Simulation summary

formula	space group	system	theory	result	experiment
rhombohedral RbClF$_{2}$	No. 166	-	DFT (r2SCAN)	theoretical energy band gap 3.91 eV	-
Sn	Pm-3m	-	DFT (PBE)	V/N 29.5 Å³/atom	Sn (I41/amd): volume = 27.06 Å³/atom (298 K, diffraction)
trigonal In$_{2}$AlP$_{2}$As	No. 164	-	PET-MAD-S 1.6 (machine-learned potential)	VRH shear modulus G 43.49 GPa; isotropic Young's modulus in the Voigt–Reuss–Hill (VRH) scheme 110.8 GPa; C11 139.2 GPa; C12 54.74 GPa; C13 54.09 GPa; C33 130.0 GPa	-
orthorhombic Ni$_{2}$In$_{2}$O$_{5}$	No. 36	-	DFT (r2SCAN)	largest local magnetic moment (spin contribution) 1.630 Bohr magnetons	-
tetragonal Sr$_{2}$MnFeO$_{6}$	No. 123	-1.6% biaxial strain in the (100) plane	DFT (PBEsol)	density of electronic states g(E) within roughly 0.2 eV on either side of the Fermi level 0.325 states/eV per atom; spin polarization around the Fermi energy 28.08 %; largest local magnetic moment (spin contribution) 2.740 Bohr magnetons; strain energy 6.784 meV atom⁻¹; avg. in-plane stress (+ = tension) -5.967 GPa	-
monoclinic MgZn$_{2}$O$_{3}$	No. 8	-	revPBE	theoretical E$_{g}$^dir 1.494 eV	MgZn2O3 (alloy, P63mc): band gap = 3.99 eV (film, optical transmission)
orthorhombic In$_{2}$Al$_{2}$P$_{3}$Sb	No. 35	-	PBE+D3(BJ)	average electron effective mass 0.15 m_0	-
tetragonal tin dioxide	No. 137	-	r2SCAN+SOC	theoretical energy band gap 1.71 eV	SnO2 (P42/mnm): band gap = 3.6 eV (bulk)